First-principles data

Mg3Pt3Ge in No. 166, on the lattice of Mg3Rh3Ge / GGA-PBEsol / calculated band gap Eg: 0.00 eV
TiCu2Al in No. 194 / r2SCAN+D3(BJ)-ATM / DOS within ~0.2 eV of EF: 0.396 states/eV per atom
PbSi3Ge4 in No. 6 / PET-OMat-S (machine-learned potential) / lowest Γ-point phonon frequency excluding acoustic modes (imaginary reported as negative): 50.08 1/cm
Au2SbSn in No. 6 / MACE-MPA-0 (machine-learned potential) / lowest Γ-point phonon frequency excluding acoustic modes (imaginary reported as negative): 32.18 1/cm
MgYZn4 in No. 191 / HSE / bulk modulus: 63 GPa
NaO in P-62m / GGA-PBEsol / V/N: 12.3 Å³/atom [measured: volume = 12.40 Å³/atom (diffraction)]
Li4OBrI in No. 107 / MACE-MPA-0 (machine-learned potential) / bulk modulus: 21 GPa
Zr2W in No. 12, on the lattice of Ti2W / r²SCAN (remark: without LO-TO splitting) / top zone-centre optical mode: 248 1/cm